Crystal; Space group; Case; Theory; Remark; Result; observed
N1 Nb1 O2 Sr1; #99; -; r2SCAN; doubtful: two programs disagree under PBEsol; average linear thermal expansion coefficient at 300 K -2.397 10⁻⁶/K; -
Ag3 O4 P1; #164; -0.5% uniaxial strain along [11-20]; PBEsol; doubtful: the gap is so narrow that the bands may be crossed or inverted; calculated smallest valence-to-conduction band gap at the same k-point 0.778 eV; -
In2Se2BrI; Cm; -; r2SCAN+D3(BJ); -; calculated band gap 1.72 eV; -
Al2 As1 In1 Sb2; #156; -; r2SCAN; -; lowest q = 0 optical phonon frequency ν_opt (minus sign if imaginary) 39.91 cm-1; -
hexagonal Sb2Te; #164; -0.75% biaxial strain in the (10-10) plane; rVV10; without LO-TO splitting; highest optical phonon frequency at Γ 162 cm-1; Sb2Te (P-3m1): highest zone-centre phonon 162 cm⁻¹ (film, Raman at room temperature)
Mg3 Se5 Zn2; #119; -; PBEsol; -; "stiffness matrix element C13 45.73 GPa; stiffness matrix element C33 71.80 GPa; stiffness matrix element C44 25.11 GPa; Poisson's ratio from the Hill-averaged bulk and shear moduli 0.342; longitudinal wave speed c_L in a polycrystal 4.422 km s⁻¹; polycrystalline transverse sound velocity 2.169 km s⁻¹"; -
F6 Ti1 Zn1; #148; -; r2SCAN; doubtful: two programs disagree under PBEsol; unit-cell parameter a 5.146 angstrom; -
Au1 Na2 O2 Rb1; #58; -; r2SCAN; -; mean atomic volume 18.8 Å³ per atom; volume 18.90 Å³/atom (diffraction)
O4 Tl3 V1; #44; +1.5% uniaxial strain along [100], other dimensions held; LDA; -; calculated band gap 2.42 eV; -
wurtzite CdTe; #186; +1% biaxial strain in the (11-20) plane; HSE06; -; mean atomic volume 35.7 Å³ per atom; unstrained CdTe (F-43m): volume 34.01 Å³/atom (diffraction)
C1 Sn1 Ti3; #221; -; GAM; -; lowest q = 0 optical phonon frequency ν_opt (minus sign if imaginary) 108.8 cm-1; -
Al4 Ga1 In1 N6; #8; -; PBEsol; -; mean atomic volume 11.4 Å³ per atom; -